HgGaAlS3Se in P1 by DFT (PBEsol) -> calculated band gap 1.55 eV
PtAu in #194 by PET-OMAD-S (machine-learned potential) -> energy of formation 0.04 eV per atom
Ta2MoPt in P4/mmm by PET-OMAD-S (machine-learned potential) -> volume 16.3 Å³ per atom
perovskite gadolinium indate, neutral In on the Gd site, 40-atom host supercell by DFT (PBEsol) -> mean outward shift of the defect site's first shell of neighbours 0.025 Å, largest shift of a host atom 0.310 Å
InGaAs2 in Pmc21, (010) surface, 7.2 Å film by DFT (r2SCAN) -> electron affinity 3.77 eV
YSc$_{2}$AlN$_{4}$ in #65 by DFT (r2SCAN) -> lattice constant a 6.333 Å, lattice constant b 9.070 Å, lattice constant c 3.180 Å
Zr$_{3}$RuRh$_{2}$ in #164, Ti replacing Zr (next to 5 Rh and 3 Ru), 1-in-18 replacement by r2SCAN+D3(BJ)+SOC (remark: doubtful: it includes the strain energy of another functional's geometry) -> substitution energy 0.19 eV
ZnCdSiF$_{8}$ in #8 by DFT (r2SCAN) -> volume 11.2 Å³ per atom
TmVO$_{4}$ (thulium orthovanadate) in #141 by PET-OMat-S (machine-learned potential) -> volume 13.3 Å³ per atom [experiment: volume = 12.66 Å³/atom (diffraction)]
In$_{4}$GaP$_{4}$Sb in #44, (010) surface plane, d$_{slab}$ = 8.4 Å by DFT (r2SCAN) -> electron affinity 3.96 eV
K5RbAu2Br4 in C2 by DFT (PBEsol) -> shear modulus (Hill average) 6.96 GPa, Young's modulus (Hill average) 17.91 GPa, highest zone-centre vibration of the computed cell 133.2 cm⁻¹, energy of mixing from Rb3AuBr2 and K3AuBr2 in the Immm structure 1.554 meV/atom, Poisson's ratio (Hill average) 0.287, longitudinal speed of sound in a polycrystal 2.480 km/s
MoSi2C3 in P63mc, neutral C vacancy (next to 4 Si), 48-atom cell by SOGGA -> density of states within about 0.4 eV of the Fermi level 0.327 states/eV per atom
In3GaSe2S2 in Cm, neutral S interstitial, 24-atom cell, from the pure elements by r2SCAN+D3(BJ)-ATM (remark: doubtful: it includes the strain energy of another functional's geometry) -> defect formation energy 1.09 eV
LaYAl2 in I4/mmm by hybrid DFT (HSE06) -> calculated band gap 0.00 eV
TiPt3Cu2 in P2/m by rVV10 -> density of states within about 0.4 eV of the Fermi level 0.418 states/eV per atom
SrMgPd$_{2}$Ga in #119 by DFT (PBEsol) (remark: without LO-TO splitting) -> top optical phonon 267 cm⁻¹